Computed values

r²SCAN+rVV10 predicts that 2H-MoTe2 in P63/mmc (+3% shear strain between [11-20] and [0001]) has a theoretical E$_g$ (direct) of 1.084 eV. In experiments on unstrained MoTe2 (P63/mmc), the smallest direct gap is 1.06 eV (spectroscopic ellipsometry). r2SCAN meta-GGA predicts that silver orthotellurate in R-3, #148 has a theoretical VBM–CBM gap of 0.4 eV. r2SCAN meta-GGA predicts that Ca2NiN2 in C2/m has an incompressibility of 80 GPa. HSE06 hybrid DFT gives InGa$_2$Al$_3$As$_6$ in P3m1, #156 (+1.6% [11-20] uniaxial strain) an average transverse strain of -0.152 %.